{"formula": "NaSr3Ir2Ta2O12", "sg": "R-3, no. 148", "xc": "r2SCAN", "atomic volume [Å3/atom]": 12.4}
{"formula": "(20-21)-oriented CuBe3AlO5 surface", "sg": "P63mc, no. 186", "xc": "r²SCAN+U", "remark": "may be polar", "surface energy σ [J/m²]": 1.46}
{"formula": "(100)-oriented Hf5Si4 surface", "sg": "P41212, no. 92", "xc": "r2SCAN", "WF [eV]": 4.13}
{"formula": "MgSc2O4", "sg": "Fd-3m, no. 227", "case": "interstitial H", "xc": "the study of a defect (r²SCAN, against HSE06's band edges)", "E_form (mid-gap Fermi level, growth conditions favoring the defect) [eV]": 1.12}
{"formula": "monoclinic Dy2O3", "sg": "C2/m, no. 12", "xc": "LDA", "mass density [g/cm3]": 9.48, "decomposition energy ΔE_d (compound minus competing phases) [meV atom⁻¹]": 11, "experiment": "Dy2O3 (Ia-3): density 8300 kg/m³, or 8.3 g/cm³"}
{"formula": "ScNbO4", "sg": "C2/m", "xc": "r2SCAN", "decomposition energy ΔE_d (compound minus competing phases) [meV atom⁻¹]": 21}
{"formula": "Mn2CoGe", "sg": "P4/nmm", "xc": "r2SCAN", "remark": "the magnetic order is undecided", "magnetic moment [μ_B/atom]": 0.47, "experiment": "Mn2CoGe (F-43m): saturation moment per atom 0.7475 μB (polycrystal, 5 K, SQUID)"}
{"formula": "CaZr6C2", "sg": "P-3m1, no. 164", "xc": "r2SCAN", "atomic volume [Å3/atom]": 20.6}